{"compound": "Mo3N", "space_group": "P-6m2", "method": "r2SCAN meta-GGA", "formation enthalpy [eV per atom]": -0.09}
{"compound": "ZrBaSb2O8", "space_group": "P-3m1", "system": "same cell size and shape as BaZrP2O8", "method": "HSE06 hybrid DFT", "remark": "without LO-TO splitting", "maximum zone-center phonon frequency (no LO-TO splitting) [cm^-1]": 1113}
{"compound": "GaIn2NaI4", "space_group": "P2/m", "method": "PET-MAD-S 1.6 (machine-learned potential)", "lowest ω_opt(Γ) (< 0 if imaginary) [cm^-1]": 20.92}
{"compound": "TaPt8", "space_group": "I4/mmm", "system": "+1.6% uniaxial strain along [100]", "method": "PET-OMat-S (machine-learned potential)", "lowest ω_opt(Γ) (< 0 if imaginary) [cm^-1]": 82.44}
{"compound": "Al4SrO7", "space_group": "C2/c", "system": "biaxially strained by +2% in the (001) plane, cell otherwise fixed", "method": "r2SCAN meta-GGA", "remark": "without LO-TO splitting", "maximum zone-center phonon frequency (no LO-TO splitting) [cm^-1]": 931}
{"compound": "Ru2ZnAl3", "space_group": "Cmmm", "method": "LAK", "DOS within ~0.2 eV of E_F [states/eV per atom]": 0.329}
{"compound": "SnMoGe2", "space_group": "Pmc21", "method": "HSE06 hybrid DFT", "V/N [Å^3/atom]": 20.1}
{"compound": "VPt3Se2Te6", "space_group": "P3m1", "method": "r²SCAN+rVV10", "formation enthalpy [eV per atom]": -0.15}
{"compound": "zinc-blende GaN", "space_group": "F-43m", "method": "GFN1-xTB (tight binding)", "V/N [Å^3/atom]": 12.9, "expt.": "GaN (P63mc): volume = 11.52 Å³/atom (diffraction)"}
{"compound": "AlNbTi", "space_group": "P6_3/mmc", "method": "HISS", "DOS within ~0.2 eV of E_F [states/eV per atom]": 0.263}
{"compound": "Mg2Cd2S3Te", "space_group": "Cmmm", "method": "MS-PBEl", "DOS within ~0.2 eV of E_F [states/eV per atom]": 0.083}
{"compound": "ZnFe2CrN", "space_group": "P4/mmm", "method": "r2SCAN meta-GGA", "net magnetic moment μ [Bohr magnetons per atom]": 1.16}
{"compound": "AlP3", "space_group": "R-3m", "method": "optPBE-vdW", "formation enthalpy [eV per atom]": -0.24}
{"compound": "Ge4STe3", "space_group": "C2/m", "method": "r2SCAN meta-GGA", "V/N [Å^3/atom]": 24.8}
{"compound": "GaSc2YN4", "space_group": "Pmmm", "method": "DFT (PBEsol)", "bulk elastic modulus [GPa]": 198}
{"compound": "AlGa2Ti", "space_group": "I-4m2", "method": "DFT (PBEsol)", "bulk elastic modulus [GPa]": 114}